formula  symmetry  system  method  remark  result  measured
PdLaGe  I4₁md  -  HSE12s  -  mean density of states in a window of roughly ±0.2 eV centred on E_F 0.488 states/eV per atom  -
Nb₂Ba₂O₇  C2/m  16 GPa  r2SCAN  -  calculated density 6.297 g/cc; mean nearest-neighbour (NN) spacing 1.959 Å; shortest O nearest-neighbour distance 1.814 Å; d_max from O to its first coordination shell 2.017 Å; (V − V_0)/V_0 -32.77 %  -
CdTe  R3m  -  HSE06  -  largest normal-mode wavenumber at the simulation cell's Brillouin-zone center 150.0 cm^-1  -
ordered In₀.₇₅Ga₀.₂₅P₀.₅As₀.₅  Amm2  -  AM05  -  cell volume per atom 25.5 Å³ per atom  -
Hf3STe3Se2  P1  -  rVV10  -  mean density of states in a window of roughly ±0.4 eV centred on E_F 0.174 states/eV per atom; ΔE_mix vs. R3 Hf₃SSe₅ and R3 Hf₃STe₅ 6.192 meV atom⁻¹  -
CdHgSeTe  R3m  +3% biaxial strain in the (0001) plane  LDA  -  cell volume per atom 31.8 Å³ per atom  -
B1 PbTe  -  -  PBEsol  -  cell volume per atom 33.4 Å³ per atom  volume 33.60 Å³/atom (diffraction)
zinc-blende AlP  F-43m  -1.6% biaxial strain in the (111) plane  PBEsol on HSE06 bands + SOC  -  electron mobility averaged over all directions at room temperature 576.6 cm2/V·s; electron mobility μ_n (avg. in strained plane, T = 300 K) 531.1 cm2/V·s; mobility of electrons along the normal to the strained plane at room temperature 667.4 cm2/V·s; directionally averaged hole mobility at room temperature 147.1 cm2/V·s; 300 K average hole mobility in the plane of the applied strain 193.2 cm2/V·s; μ_h,⊥ (⊥ to strained plane, T = 300 K) 54.66 cm2/V·s  unstrained AlP (zincblende, F-43m): electron mobility 80 cm²/(V s) (300 K, intrinsic)
InHf₂C  R3m  -  r²SCAN+rVV10  -  cell volume per atom 17.4 Å³ per atom  -
Nb₂VCN₂  I4/mmm  with the lattice vectors of TiNb₂CN₂  PBEsol  -  mean density of states in a window of roughly ±0.2 eV centred on E_F 0.577 states/eV per atom  -
cubic ZrO₂  -  -  PBE0  -  computed electronic band gap 5.72 eV  band gap 5.8 eV (cubic fluorite, indirect)
SnLa  P2₁/m  -  r2SCAN  -  mean density of states in a window of roughly ±0.4 eV centred on E_F 0.726 states/eV per atom  -
CoRhBaP₂  I-4m2  -  MS-PBEl  -  mean density of states in a window of roughly ±0.2 eV centred on E_F 0.634 states/eV per atom  -
LaPbSOCl  Pm  -  r2SCAN  -  cell volume per atom 26.3 Å³ per atom  -
Cd₂Pd₃  I4/mmm  -  PBEsol  -  softest optical mode frequency at q = 0 (negative if unstable) 92.36 cm^-1  -
MnVZr₂  R-3m  with the lattice vectors of Zr₂VW  SevenNet-l3i5 (machine-learned potential)  -  largest normal-mode wavenumber at the simulation cell's Brillouin-zone center 164.9 cm^-1  -
NbScO₄  Pnc2  -  PBEsol  without LO-TO splitting  highest phonon wavenumber at q = 0 (without LO–TO splitting) 829 cm^-1  -
HgZn₂YMg  I-4m2  -  HSE06  -  softest optical mode frequency at q = 0 (negative if unstable) 81.31 cm^-1  -
PdPtTe₃S  P3m1  -  rVV10  -  bulk modulus B 58 GPa  -
Ta3V3N4  P4mm  -  HSE06  doubtful: it includes the strain energy of another functional's geometry  formation energy -1.04 eV atom⁻¹  -
Al₉Nb₂Mo  Fmmm  -  HSE06  -  formation energy -0.45 eV atom⁻¹  -
Cu₃Rh₂IrMg₆  C2/m  -  r2SCAN  -  shortest Mg nearest-neighbour distance 2.670 Å; d_max from Mg to its first coordination shell 3.158 Å  -
ordered Cd₀.₃₇₅Hg₀.₂₅Zn₀.₃₇₅S  P3m1  -  r2SCAN  -  formation energy -0.71 eV atom⁻¹  -
Si₅C  P3m1  2 GPa  HSEsol  -  computed electronic band gap 0.00 eV  -
ordered In₀.₅Ga₀.₅Bi  P3m1  with the lattice vectors of InGaSb₂  r2SCAN  -  mean nearest-neighbour (NN) spacing 2.733 Å; mean distance between the bismuth site and the 4 closest atoms 2.754 Å  -
HfLi₂Br₆  P-31m  -  MGGAC  doubtful  electron effective mass m* 3.08 mₑ  -
InBiO₃  Pna2₁  biaxially strained by +1.5% in the (010) plane, cell otherwise fixed  PET-OMat-S (machine-learned potential)  without LO-TO splitting  highest phonon wavenumber at q = 0 (without LO–TO splitting) 533 cm^-1  -
Ga₅InPSb₅  P3m1  -  r2SCAN  without LO-TO splitting  highest phonon wavenumber at q = 0 (without LO–TO splitting) 338 cm^-1  -
SnLi₂O₃  Cmmm  -1.2% [100] uniaxial strain  LDA  -  softest optical mode frequency at q = 0 (negative if unstable) 197.2 cm^-1  -
AlCo₄Nb  F-43m  -  HSE06  -  mean density of states in a window of roughly ±0.2 eV centred on E_F 0.553 states/eV per atom; Hill shear modulus 92.12 GPa; polycrystalline Young's modulus (Hill) 245.3 GPa; second-order elastic constant C11 351.0 GPa; second-order elastic constant C12 188.6 GPa; second-order elastic constant C44 100.2 GPa  -
GaZrSc₂  Pmm2  -  OFR2  -  computed electronic band gap 0.00 eV  -
Lu2S  P4/nmm  -  LDA  -  computed electronic band gap 0.00 eV  -